DFT results

Task: estimate the r2SCAN result for LiMnSiO4 (Imma).
Answer: volume 9.3 Å³ per atom

Task: estimate the r2SCAN result for ScWB4 (P6/mmm).
Answer: volume 9.2 Å³ per atom

Experiment gives TlInS2 (P63/mmc) a volume of 23.63 Å³/atom (diffraction).
Q: What does r2SCANh give for TlInS2-III?
A: The volume is 24.1 Å³ per atom.

Measurements on PbI2 (P3m1) find a volume of 41.84 Å³/atom (diffraction).
Q: What does PBE give for PbI2 (P3m1)?
A: The volume is 49.5 Å³ per atom.